HSE06+D3 predicts that La2PbI2 (R-3m) (+0.5% biaxial strain in the (001) plane) has a calculated band gap of 0.67 eV.
DFT (PBEsol) gives CdZnSe2 (Pmc21) a calculated band gap of 0.79 eV. Measurements on CdZnSe2 (alloy, F-43m) find a band gap of 2.1 eV (experimental value quoted from Adachi's 2009 compilation).
PBEsol+DMFT gives WPdNi2Ge2 (P4mm) a calculated band gap of 0.00 eV.
HSE06 hybrid DFT gives Ta6GeSb (Pm-3) a calculated band gap of 0.00 eV.
HSE06 hybrid DFT gives Hg3Zn3Se4Te2 (Cm) (under biaxial strain of -0.8% in the (100) plane) a calculated band gap of 0.79 eV.
LAK predicts that W4Ge3Si5 (Cm) (under biaxial strain of +3.6% in the (010) plane) has a calculated band gap of 0.00 eV.
GW (G0W0@r²SCAN) gives C3H6CrN2O6 (P21/m) a calculated band gap of 3.98 eV.
HSEsol predicts that ZrTiN2 (C2) has a calculated band gap of 0.00 eV.
SCC-DFTB+LJ (tight binding) gives rhombohedral graphite (C) (R-3m) (+2% uniaxial strain along [0001], other dimensions held) a calculated band gap of 0.00 eV. Measurements on unstrained C (diamond, Fd-3m) find a band gap of 5.48 eV (298 K).
r²SCANh gives Sb2O3 (P21/m) a calculated band gap of 3.87 eV. When Sb2O3 (senarmontite, Fd-3m) is measured, the band gap is 4.2 eV.
r²SCAN+rVV10 predicts that Nb2Sn2S7Se (P3m1) has a calculated band gap of 0.00 eV.
HSE06+D3 predicts that GeCl3F3Si (C2/m) (2 GPa) has a calculated band gap of 6.36 eV.
HSE06 hybrid DFT gives orthorhombic BaSi2 (under biaxial strain of +0.75% in the (010) plane) a calculated band gap of 1.40 eV. When unstrained BaSi2 (orthorhombic, BaSi2 type, Pnma) is measured, the band gap is 1.3 eV (300 K, indirect; one of two listed values).
HSE06+D3 predicts that C6H6N2O5 (P21/c) (at 1 GPa) has a calculated band gap of 4.15 eV.
DFT (PBEsol) predicts that PtCo3 (Pm-3m) (-0.8% biaxial strain in the (110) plane) has a calculated band gap of 0.00 eV.
DFT-LDA gives Zr2SnP (P63/mmc) a calculated band gap of 0.00 eV.
rev-vdW-DF2 gives Ge8SiC7 (P3m1) (under biaxial strain of -0.8% in the (0001) plane) a calculated band gap of 0.00 eV.
MS2 predicts that Nb2Mo5 (R-3m) has a calculated band gap of 0.00 eV.
HSE06 hybrid DFT predicts that W2CrSe4Te2 (P3m1) has a calculated band gap of 1.20 eV.
PBE0-1/3 predicts that Hg4ZnSeTe4 (R3m) has a calculated band gap of 1.00 eV.
DFT (PBEsol) gives Ba2SrCu3In9 (Fmm2) a calculated band gap of 0.00 eV.
r²SCAN+D3(BJ) predicts that IrTeBr (C2/m) has a calculated band gap of 0.86 eV.
AM05 gives SrCuSe2 (Cmcm) (under biaxial strain of +1.2% in the (001) plane) a calculated band gap of 0.00 eV.
vdW-DF-cx gives CuZnO2 (P3m1) (under uniaxial strain of -1% in the [1-100] direction) a calculated band gap of 0.00 eV.
rVV10 gives C9H3BCl4F2N2 (P-1) (3 GPa) a calculated band gap of 1.37 eV.
revM11 predicts that CO2 (C2/c) (6 GPa) has a calculated band gap of 14.13 eV.
HSE06 hybrid DFT gives In2CS (I-42d) (under uniaxial strain of +4.5% in the [110] direction) a calculated band gap of 1.37 eV.
HSE06 hybrid DFT predicts that Rb2AgF5 (P4/mmm) (-1.5% strain along the [100] axis, no transverse cell relaxation) (remark: doubtful) has a calculated band gap of 0.42 eV.
DFT (PBEsol) gives YPdAs2 (P4/nmm) a calculated band gap of 0.00 eV.
optB88-vdW predicts that WInO4 (P-3m1) (under biaxial strain of -1% in the (10-10) plane) has a calculated band gap of 4.00 eV.
HSE06@PBE predicts that AgAlSTe (C2) (I212121 order) has a calculated band gap of 1.90 eV.
HSE06+D3 predicts that Sb7PS12 (Pm) has a calculated band gap of 1.49 eV.